## rock-salt ScAs in Fm-3m, -2% isotropic strain within the (001) plane
PET-OMat-S (machine-learned potential) results
remark: without LO-TO splitting
highest phonon wavenumber at q = 0 (without LO–TO splitting): 249 cm^-1

## BaSrZrPbO₆ in Pmmm
PBEsol results
remark: without LO-TO splitting
highest phonon wavenumber at q = 0 (without LO–TO splitting): 753 cm^-1

## VNiSi in F-43m
PBEsol results
remark: without LO-TO splitting
highest phonon wavenumber at q = 0 (without LO–TO splitting): 337 cm^-1

## TiSiO4 in Cmmm, +1% biaxial strain in the (001) plane
rigid-ion Morse (force field) results
remark: without LO-TO splitting
highest phonon wavenumber at q = 0 (without LO–TO splitting): 937 cm^-1

## LaScO₃ in P3m1, pressurized to 3 GPa
PBEsol results
remark: without LO-TO splitting
highest phonon wavenumber at q = 0 (without LO–TO splitting): 583 cm^-1

## FeSi-type CoSi, +1.5% isotropic strain within the (111) plane
PBE results
remark: without LO-TO splitting
highest phonon wavenumber at q = 0 (without LO–TO splitting): 420 cm^-1
experimental value: unstrained CoSi (P213): highest zone-centre phonon 420 cm⁻¹ (single crystal, infrared reflectivity)

## B2 CoAl in Pm-3m, +2% biaxial strain in the (001) plane
PBE results
remark: without LO-TO splitting
highest phonon wavenumber at q = 0 (without LO–TO splitting): 312 cm^-1

## 2H-GaAs, +1.2% isotropic strain within the (0001) plane
GFN1-xTB (tight binding) results
remark: without LO-TO splitting
highest phonon wavenumber at q = 0 (without LO–TO splitting): 208 cm^-1
experimental value: GaAs (P63mc): highest zone-centre phonon 267 cm⁻¹ (nanostructure, Raman scattering at room temperature)

## Hf₂VTiSi₄ in Pm
SevenNet-0 (machine-learned potential) results
remark: without LO-TO splitting
highest phonon wavenumber at q = 0 (without LO–TO splitting): 428 cm^-1

## SnSi₄C₅ in I-4m2
PET-OMAD-S (machine-learned potential) results
remark: without LO-TO splitting
highest phonon wavenumber at q = 0 (without LO–TO splitting): 857 cm^-1

## rutile MgF₂ in P4₂/mnm, under uniaxial strain of -3% in the [100] direction
WC results
remark: without LO-TO splitting
highest phonon wavenumber at q = 0 (without LO–TO splitting): 502 cm^-1
experimental value: unstrained MgF2 (rutile, P42/mnm): highest zone-centre phonon 511.2 cm⁻¹ (single crystal, 300 K, Raman spectroscopy)

## antiperovskite Ca₃SnO in Pm-3m, +1.5% biaxial strain parallel to (001), zero out-of-plane strain
MACE-MPA-0+D3(BJ) (machine-learned potential) results
remark: without LO-TO splitting
highest phonon wavenumber at q = 0 (without LO–TO splitting): 289 cm^-1

## GaAl₄Sb₅ in Imm2, +1.5% isotropic strain within the (100) plane
PBEsol results
remark: without LO-TO splitting
highest phonon wavenumber at q = 0 (without LO–TO splitting): 311 cm^-1

## CuBr2, sheet
PBEsol results
remark: without LO-TO splitting
highest phonon wavenumber at q = 0 (without LO–TO splitting): 175 cm^-1

## NiMo₂ in I4/mmm
PET-OMat-S (machine-learned potential) results
remark: without LO-TO splitting
highest phonon wavenumber at q = 0 (without LO–TO splitting): 199 cm^-1

## GaBiO₄ in P3₁21
MACE-MPA-0 (machine-learned potential) results
remark: without LO-TO splitting
highest phonon wavenumber at q = 0 (without LO–TO splitting): 657 cm^-1

## IrCoNi₂Si₈ in P4mm
PET-OMat-S (machine-learned potential) results
remark: without LO-TO splitting
highest phonon wavenumber at q = 0 (without LO–TO splitting): 391 cm^-1

## orthorhombic CaCl₂ in Pnnm, -1.2% isotropic strain within the (010) plane
PBE results
remark: doubtful: the cell may not be fully relaxed; without LO-TO splitting
highest phonon wavenumber at q = 0 (without LO–TO splitting): 242 cm^-1

## monoclinic NaOH in P21/m, +3% uniaxial strain along [010]
PET-OMAD-S (machine-learned potential) results
remark: without LO-TO splitting
highest phonon wavenumber at q = 0 (without LO–TO splitting): 3661 cm^-1

## Ga₃P₂As in P3m1
SevenNet-l3i5 (machine-learned potential) results
remark: without LO-TO splitting
highest phonon wavenumber at q = 0 (without LO–TO splitting): 341 cm^-1

## Mg₄GeSiO₈ in F-43m
rigid-ion Morse (force field) results
remark: without LO-TO splitting
highest phonon wavenumber at q = 0 (without LO–TO splitting): 895 cm^-1

## hexagonal close-packed Ni, under uniaxial strain of -1.6% in the [1-100] direction
PBEsol results
remark: without LO-TO splitting
highest phonon wavenumber at q = 0 (without LO–TO splitting): 306 cm^-1

## CuPt-ordered In₂PAs, +2% biaxial strain parallel to (0001), zero out-of-plane strain
PBEsol results
remark: without LO-TO splitting
highest phonon wavenumber at q = 0 (without LO–TO splitting): 292 cm^-1

## hexagonal-diamond Ge in P6₃/mmc
r2SCAN results
remark: without LO-TO splitting
highest phonon wavenumber at q = 0 (without LO–TO splitting): 299 cm^-1
experimental value: highest zone-centre phonon 299 cm⁻¹ (4-layer polytype, powder, Raman)